## RuCo2Ni (P-6m2), (11-20) surface, 3.8 Å film
SevenNet-l3i5 (machine-learned potential) results
surface energy per unit area: 2.19 J/m2

## ordered Cs₀.₂Rb₀.₈F(100) surface (No. 12), t_film = 17.4 Å
hybrid DFT (HSE06) results
avg. NN distance rNN: 2.733 Å
geometric slab thickness excluding atomic radii: 16.12 Å
shortest interatomic distance: 2.572 Å

## Cd₃Hg₂Zn₃S₈ (No. 156), neutral vacant S site (Va_S) (site 3 of 8), vs. pure elements, 48 atoms/cell
hybrid DFT (HSE06) results
remark: doubtful: it includes the strain energy of another functional's geometry
formation energy E_f: 1.38 eV

## Sc2Ge2Se5 (Cm)
DFT-PBEsol results
remark: doubtful
me*: 0.64 m_0

## MgGa₂ (No. 194)
DFT (r2SCAN) results
a: 4.291 Å
lattice constant c: 6.907 Å
ρ_calc: 4.939 g/cm^3
avg. NN distance rNN: 2.663 Å
shortest interatomic distance: 2.580 Å
observed: a = 4.343, c = 6.982 Å (diffraction)

## 1T-HfTe2 (P-3m1), Ru substituting for Hf, 1 in 9
r2SCAN+rVV10 results
a: 3.909 Å
lattice constant c: 6.770 Å
average distance from the dopant site to its 6 nearest neighbors: 2.758 Å
volumetric strain based on volume per atom: -3.102 %

## Yb₄H₄Br₃Cl (No. 107)
DFT-PBEsol results
formation energy per atom: -1.42 eV atom⁻¹

## K₂AuIBr₄ (No. 12)
DFT-PBEsol results
remark: doubtful
harmonic average of the effective mass of holes over crystal directions: 0.130 m_0

## NbWTi₂O₈ (No. 35)
DFT (r2SCAN) results
N(E) within ~0.4 eV of EF: 0.396 states/eV per atom

## Ti₂CuAl₃(101̄0) surface (No. 194), t_film = 13.3 Å
hybrid DFT (HSE06) results
N(E) within ~0.2 eV of EF: 0.347 states/eV per atom
spin polarization around the Fermi energy: -34.78 %
maximum spin magnetic moment on a single atom: 1.113 Bohr magnetons

## Cd3HgSe2Te2 (Cm), Sb substituting for Te (next to 2 Cd and 2 Hg), 1 in 8
hybrid DFT (HSE06) results
computed largest energy gap near the Fermi level: 0.520 eV
computed E_LUMO − E_HOMO: 0.000 eV

## Mg₃S₂Se(100) surface (No. 71), t_film = 9.3 Å
MS-PBEl results
surface energy per unit area: 0.86 J/m2

## scheelite-type barium tungsten oxide (No. 88), Sc at the Ba position (Sc_Ba), 1 of 8 replaced
DFT (r2SCAN) results
average distance from the dopant site to its 8 nearest neighbors: 2.491 Å
volumetric strain based on volume per atom: -4.241 %

## Ga₉TeSe₅S₃ (No. 157), dopants close together
BEEF-vdW results
remark: doubtful: it includes the strain energy of another functional's geometry
pair interaction energy E_int (negative values indicate attraction): 0.041 eV

## Mg8SiGe3 (Pm-3m)
vdW-DF results
transverse acoustic velocity vT in polycrystalline form: 4.060 km s⁻¹
θD from the mean sound velocity: 469.7 K

## MgSc₃Ru₂ (No. 123), Ir at the Ru position (Ir_Ru), 1 of 8 replaced
TM results
N(E) within ~0.4 eV of EF: 0.526 states/eV per atom

## MgZn₅S₅Se (No. 160), Cl at the S position (Cl_S) (site 4 of 5), 1 of 20 replaced
hybrid DFT (HSE06) results
computed largest energy gap near the Fermi level: 2.457 eV
computed E_LUMO − E_HOMO: 0.000 eV

## Nb₃Si₂ (No. 127)
PBEsol+DMFT results
maximum dynamically screened moment of a d shell in the paramagnetic state: 0.131 Bohr magnetons
largest unscreened (instantaneous) d-shell local moment: 1.731 Bohr magnetons

## Ca₄Zn₄As₃PH₄ (No. 8)
DFT (r2SCAN) results
remark: doubtful
me*: 0.41 m_0

## UPdIn (No. 189)
DFT (r2SCAN) results
volume: 22.5 Å³/atom

## Fe₂Pt (No. 227)
DFT-PBEsol results
N(E) within ~0.4 eV of EF: 0.872 states/eV per atom
spin polarization around the Fermi energy: -3.12 %
maximum spin magnetic moment on a single atom: 2.259 Bohr magnetons

## NiCu₃ (No. 59)
BEEF-vdW results
N(E) within ~0.2 eV of EF: 0.416 states/eV per atom

## SrAgSi (No. 119), neutral Si-on-Ag antisite (Si_Ag), vs. pure elements, 30 atoms/cell
PET-OMAD-S (machine-learned potential) results
formation energy E_f: -0.78 eV

## Ta₂AgF₁₂ (No. 2)
HSE12s results
N(E) within ~0.4 eV of EF: 0.188 states/eV per atom